## AgNO3 in R-3c
HSE06 results
least vertical distance from the electrons' band to the next, near its edge, in HSE06, up to 5 eV: 0.00 eV

## monoclinic double perovskite CoO6Sr2W
r2SCAN+U results
energy of formation: -2.63 eV/atom

## Rh2Sn2Zn3 in P63/mmc, (10-10) face
r2SCAN results
surface energy: 1.09 J/m2

## cation-ordered wurtzite N4WZn3
r2SCAN results
binding energy of a hydrogen-like donor: 91.8 meV
orbital radius of a hydrogen-like donor: 6.35 Å
static permittivity that screens a point charge: 12.3

## ordered SrZr0.75Ti0.25O3 in P-1
HSE06 results
theoretical band gap: 4.24 eV

## Li4O10Ti2V3 in P-1
r2SCAN+U results
net moment: 0.00 μB/atom

## Bi2O16Te2W3 in C2/c
r2SCAN results
net moment: 0.00 μB/atom

## CeRh3 in Pm-3m
r2SCAN results
volume: 16.4 Å³/atom
observed: volume = 16.28 Å³/atom (diffraction)

## O2S in Aea2, (110) face
r2SCAN+rVV10 results
surface energy: 0.17 J/m2

## ordered Ge0.25Si0.75 in P-4m2, face: (0 0 1)
a learned potential, on slabs that it relaxed and DFT didn't results
mean surface energy of the equilibrium shape, from slabs that a learned potential relaxed and DFT didn't: 1.62 J/m²
share of the equilibrium shape on its main form of face, from slabs that a learned potential relaxed and DFT didn't: 29 %
flatness of the equilibrium shape, from slabs that a learned potential relaxed and DFT didn't: 1.06
elongation of the equilibrium shape, from slabs that a learned potential relaxed and DFT didn't: 1
sphericity of the equilibrium shape, from slabs that a learned potential relaxed and DFT didn't: 0.97
share of the equilibrium shape on {001}, from slabs that a learned potential relaxed and DFT didn't: 4 %

## Au3SbSr2 in Fmmm
r2SCAN results
energy of formation: -0.86 eV/atom

## La17Sc6MoO36 in P1
HSE06 results
remark: the magnetic order is undecided
largest atomic moment: 1.79 μB
magnetisation: 0.04 T